First-principles data

According to GFN1-xTB (tight binding), carborundum (SiC) in #136 (under biaxial strain of +0.8% in the (001) plane) has a volume per atom of 12.0 A^3/atom. In the lab, unstrained SiC (24-layer polytype, R3m) shows a volume of 10.37 Å³/atom (diffraction).
According to optB88-vdW, alpha-plumbous oxide in #129 (under biaxial strain of +1.5% in the (110) plane) (remark: without LO-TO splitting) has an ω<sub>max</sub>(Γ) of 395 cm⁻¹.
At the DFT-HSE06 level, ordered CdS<sub>0.5</sub>Te<sub>0.25</sub>Se<sub>0.25</sub> in #119 shows a theoretical energy band gap of 0.00 eV.
At the PET-OMAD-S (machine-learned potential) level, wurtz-stannite Ag<sub>2</sub>CdSiS<sub>4</sub> (+1.2% [010]/[100] shear strain) (remark: without LO-TO splitting) shows an ω<sub>max</sub>(Γ) of 511 cm⁻¹.